{"compound": "Mg5Zn2Se3Te4", "space_group": "R3m", "method": "r²SCAN", "mean electron mass [electron masses]": 0.17}
{"compound": "nevskite (bismuth monoselenide)", "space_group": "P-3m1", "system": "uniaxial strain ε = +0.75% along [1-100]", "method": "rVV10", "energy relative to the unstrained cell [meV/atom]": 0.153, "uniaxial stress, positive in tension [GPa]": 0.319}
{"compound": "WCo2Al", "space_group": "Fm-3m", "system": "keeping the TaCo2Al lattice", "method": "PBEsol+SOC", "density of states within about 0.2 eV of the Fermi level [states/eV per atom]": 1.129, "largest spin moment on one atom [μB]": 0.877, "largest orbital moment on one atom, in size [μB]": 0.069}
{"compound": "MgZnC", "space_group": "P4222", "method": "mBJ", "onset of strong absorption (10 per μm) [eV]": 2.488, "reflectance at 589 nm [%]": 27.90, "refractive index at 589 nm": 3.209, "extinction coefficient at 589 nm": 0.299, "refractive index at 193 nm": 2.326, "extinction coefficient at 193 nm": 2.148}
{"compound": "CeCoSi", "space_group": "P4/nmm", "system": "uniaxial strain ε = +1.5% along [001]", "method": "r2SCAN+rVV10", "net moment [μB per atom]": 0.41}
{"compound": "Ni2In3", "space_group": "P-3m1", "expt.": "a = 4.39 Å (experimental value quoted from a crystallographic compilation)", "method": "r²SCAN", "lattice constant a [Å]": 4.378, "lattice constant c [Å]": 5.316, "density [g/cm³]": 8.693, "mean distance to the nearest neighbour [Å]": 2.632, "shortest distance from Ni to its first shell of neighbours [Å]": 2.631, "longest distance from Ni to its first shell of neighbours [Å]": 2.942}
{"compound": "Ru2PdNiSiGe3", "space_group": "Cm", "method": "r²SCAN", "volume [Å³ per atom]": 14.4}
{"compound": "NbCo2Al6", "space_group": "Fmmm", "method": "PBEsol", "density of states within about 0.2 eV of the Fermi level [states/eV per atom]": 0.709}
{"compound": "CdSn3O4", "space_group": "I4mm", "method": "rVV10", "energy of formation [eV per atom]": -1.30}
{"compound": "Hf2S3", "space_group": "C2/m", "method": "r2SCAN+D3(BJ)", "density of states within about 0.2 eV of the Fermi level [states/eV per atom]": 0.391}
{"compound": "Ca2MgAg4Al3", "space_group": "P-4m2", "method": "MACE-MPA-0 (machine-learned potential)", "volume [Å³ per atom]": 21.7}
{"compound": "ZrSn2S6", "space_group": "P-31c", "method": "rev-vdW-DF2", "energy of formation [eV per atom]": -0.83}
{"compound": "Al3PAsSb", "space_group": "P3m1", "system": "keeping the Ga3PAsSb lattice", "method": "OFR2", "calculated smallest direct gap [eV]": 0.747}
{"compound": "Ti2Mn3Al", "space_group": "Cmmm", "method": "r²SCAN", "remark": "doubtful", "density [g/cm³]": 5.550, "mean distance to the nearest neighbour [Å]": 2.612, "lattice constant a [Å]": 4.378, "lattice constant b [Å]": 12.85, "lattice constant c [Å]": 3.058, "mean distance from the Ti site to its 8 nearest neighbours [Å]": 2.641}
{"compound": "MgZr3C", "space_group": "Pm-3m", "method": "MS-PBEl", "reflectance at 589 nm [%]": 48.36, "refractive index at 589 nm": 3.751, "extinction coefficient at 589 nm": 2.546, "refractive index at 193 nm": 1.635, "extinction coefficient at 193 nm": 2.159}
{"compound": "TiOF", "space_group": "P41212", "system": "on the lattice of VOF", "method": "PBEsol+DMFT", "largest lasting moment of a d shell in the paramagnet [μB]": 0.967, "largest instantaneous moment of a d shell [μB]": 1.283}
{"compound": "CoNiP", "space_group": "P4/nmm", "system": "-3% biaxial strain parallel to (100)", "method": "r²SCAN", "calculated band gap [eV]": 0.00}
{"compound": "K2CuC2O6", "space_group": "Fdd2", "system": "at 3 GPa", "method": "r2SCAN+D3(BJ)", "remark": "doubtful: the result may have an error that comes from the set-up or the analysis", "hole mass (harmonic mean over directions) [m_e]": 4.415}
{"compound": "Mn4Co8ZnIn3", "space_group": "Pm-3m", "method": "HSE06", "density of states within about 0.4 eV of the Fermi level [states/eV per atom]": 0.449, "spin polarisation near the Fermi level [%]": -52.83, "largest spin moment on one atom [μB]": 3.930}
{"compound": "Ga3Al2As4Sb", "space_group": "Cm", "method": "PET-OMat-S (machine-learned potential)", "volume [Å³ per atom]": 24.9}
{"compound": "SrPdCoAl5", "space_group": "Imm2", "method": "PBEsol", "remark": "without LO-TO splitting", "top optical phonon [cm⁻¹]": 442}
{"compound": "wolfram", "space_group": "Pm-3n", "system": "uniaxial strain ε = -1% along [110]", "method": "spline MEAM (force field)", "energy relative to the unstrained cell [meV/atom]": 1.086, "uniaxial stress, positive in tension [GPa]": -2.211}
{"compound": "C5N4", "space_group": "R3c", "system": "under +4.5% shear between [1-100] and [11-20]", "method": "rev-vdW-DF2", "remark": "doubtful", "hole mass (harmonic mean over directions) [m_e]": 2.852}
{"compound": "Pb3CdS4", "space_group": "P4/mmm", "method": "PET-MAD-S 1.6 (machine-learned potential)", "energy of formation [eV per atom]": -0.68}